{"formula": "scandium indium aluminum oxide (ScIn₂AlO₆)", "sg": "R3", "xc": "PBE", "remark": "doubtful: it includes the strain energy of another functional's geometry", "formation energy [eV per atom]": -2.3}
{"formula": "ordered Sn₀.₂₅Si₀.₇₅O₂", "sg": "C2/m", "case": "uniaxial [010] strain of +1%", "xc": "rigid-ion Morse (force field)", "energy relative to the unstrained cell [meV/atom]": 0.970, "uniaxial stress, positive in tension [GPa]": 3.327}
{"formula": "ordered LaW₀.₅Mo₀.₅N₃", "sg": "Pmm2", "case": "at a pressure of 2.5 GPa", "xc": "PBE", "calculated band gap [eV]": 0.0}
{"formula": "In2PSb", "sg": "R3m", "case": "at 8 GPa", "xc": "PBEsol", "remark": "without LO-TO splitting", "highest zone-center phonon frequency [cm⁻¹]": 337}
{"formula": "Hf3TaTi2N6", "sg": "C2/m", "case": "-1.5% biaxial strain in the (001) plane", "xc": "PET-OMAD-S (machine-learned potential)", "volume [Å³ per atom]": 10}
{"formula": "Ba2ZrTiO6", "sg": "Pmm2", "case": "-0.5% biaxial strain in the (010) plane", "xc": "PBE", "calculated band gap [eV]": 2.4, "measured": "unstrained Ba2ZrTiO6 (alloy, Pm-3m): band gap 3.3 eV (diffuse reflectance)"}
{"formula": "Ba₂H₃NO₆", "sg": "P6̄2m", "case": "uniaxial [0001] strain of +1%", "xc": "PBE+D4", "mean electron effective mass [electron masses]": 3.99}
{"formula": "In4AlAs5", "sg": "Cm", "case": "-3% uniaxial strain along [010]", "xc": "PBEsol", "volume [Å³ per atom]": 27}